crystal	space group	system	functional	computed direct gap E_g,dir [eV]	expt.
wurtzite CdSe	P63mc	(10-10) surface, 3.7 Å film	HSE06@PBE	2.529	bulk CdSe (α, P63mc): band gap 1.74 eV (298 K)
BiSbSeTe2	R3m	-	PBEsol+D3(BJ)+SOC	0.238	-
β-indium monoselenide	P63/mmc	two-dimensional (2D) nanosheet, 1 layer	DFT-HSE06	2.461	bulk InSe (P63/mmc): band gap 1.34 eV (single crystal, 17 K, optical absorption edge)
sodium thioarsenate (Na3AsS4)	I-43m	(0 0 1) surface, 10.5 Å film	DFT-PBEsol	1.764	-
tetragonal BiLaOS2	-	two-dimensional (2D) nanosheet, 1 layer	HSE06@PBE	1.280	bulk BiLaOS2 (tetragonal layered, CeOBiS2 type, P4/nmm): band gap 1.0 eV (powder, diffuse reflectance)
gallium selenide (GaSe)	P-6m2	two-dimensional (2D) nanosheet, 1 layer	r2SCAN+D3(BJ)	2.641	bulk GaSe (2H epsilon layered hexagonal, P-6m2): smallest direct gap 2.02 eV (300 K, optical absorption)
wurtzite aluminum arsenide(11-20)	P63mc	6.0 Å film	DFT-HSE06	2.020	bulk AlAs (zincblende, F-43m): smallest direct gap 3.02 eV (300 K)
sphalerite-type cadmium telluride(1 1 0)	-	9.3 Å film	DFT-PBE	1.374	bulk CdTe (sphalerite, F-43m): band gap 1.5 eV (at Γ)
Cl2InTe2Y	Pc	-	PBE+D3(BJ)	1.633	-
triclinic ruthenium tetraphosphide(0 0 1)	-	11.6 Å film	DFT-PBE	0.324	bulk RuP4 (h, triclinic, P-1): band gap 0.64 eV (powder, 400 to 550 K, thermal gap, twice the resistivity activation energy, resistivity vs temperature)
4H diamond (carbon)	-	(0001) surface, 8.3 Å film, hydrogen-capped	DFT-PBEsol	2.717	bulk C (diamond, Fd-3m): smallest direct gap 7.4 eV (single crystal, 300 K, type IIa, optical)
1T-hafnium diselenide	-	two-dimensional (2D) nanosheet, 2 layers	DFT (LDA)	1.253	bulk HfSe2 (1T, P-3m1): smallest direct gap 2.02 eV (reflectivity)
aluminum tantalate (AlTaO4)	C2/m	-	DFT-PBE	4.549	-
ordered Cs0.5Rb0.5O(1 0 0)	Imm2	8.4 Å film	PBE+D4	0.854	-
3C-silicon carbide	-	-	HSE06@PBE	5.761	smallest direct gap 6.0 eV (3C, 298 K)
potassium chloride (KCl)	-	film with its surfaces parallel to the (110) planes, about 11 Å thick, with Rb for the outermost K	PBE0@PBE	6.227	-
beta-ZnP2	P21/c	(001) surface, 11.2 Å film	GLLB-SC	0.722	bulk ZnP2 (P21/c): band gap 1.6 eV (a direct gap, at an unstated temperature, from exciton absorption spectra)
Pt2S2Se4Sn	C2	-	DFT (LDA)	0.697	-
aluminium phosphate (AlPO4)	P21	(0 0 1) surface, 9.0 Å film	DFT-HSE06	5.440	-
GaAl3N4	Pmn21	-	PBE0@PBE	5.396	Al0.75Ga0.25N (alloy, wurtzite, P63mc): band gap 5.25 eV (film, 300 K, deep-UV photoluminescence)
chalcopyrite-type zinc germanium phosphide	-	-	HSE06@PBE	1.997	smallest direct gap 2.37 eV (chalcopyrite, 300 K, A transition, pseudodirect material)
3R-molybdenum disulphide	-	two-dimensional (2D) nanosheet, 4 layers	DFT-r2SCAN	1.649	-
moganite (silica)	-	(0 0 1) surface, 13.7 Å film	HSE06@PBE	4.032	bulk SiO2 (P42/mnm): optical gap 8.75 eV (single crystal, 290 K, optical absorption threshold)
ordered Sn0.5Si0.5O2(0 1 0)	P21/c	6.8 Å film	RPBE+D3	2.020	-